Compound; Symmetry; Case; Theory; e-ph resistivity at 300 K (I ∥ ab) [μΩ·cm]; ρ_ph(300 K) along c [μΩ·cm]; Total EPC strength λ; Electron MFP at 300 K [nm]; measured
intermetallic ZrPd2Sn; P63/mmc; -; r²SCAN; 34.37; 121.0; 0.700; 4.726; ZrPd2Sn (I4/mmm): electron–phonon coupling constant 0.49 (by McMillan's formula, inverted McMillan formula from Tc and the Debye temperature)
lanthanum nickel silicide (La2NiSi); R3m; lattice parameters set to La2NiGa values; PBEsol; 91.67; 84.30; 0.418; 3.846; -
yttrium hafnium phosphide (Y2HfP3); P-3m1; -; r²SCAN; 18.97; 33.45; 0.260; 10.66; -
AlB2-type VB2; P6/mmm; -; PBEsol; 8.194; 6.149; 0.298; 10.12; resistivity 13 μΩ cm
tantalum; Im-3m; ε_biax = -1.5% in the (111) plane, all other strains zero; r²SCAN; 12.84; 12.79; 0.980; 3.636; "unstrained Ta (Im-3m): resistivity 12.3 μΩ cm (293 K), electron–phonon coupling constant 0.7 (empirical, from tunnelling and Tc data); unstrained Ta (bcc, Im-3m): resistivity 13.1 μΩ cm (300 K)"
intermetallic WPtAu; I4mm; lattice parameters set to WPtNi values; r²SCAN; 8.089; 9.644; 0.303; 12.58; -
calcium nickel silicide (CaNiSi2); R3m; -; r²SCAN; 15.85; 42.82; 0.274; 11.13; -
yttrium monotelluride; P4/nmm; lattice parameters set to ScTe values; r²SCAN; 20.57; 127.9; 0.405; 6.854; -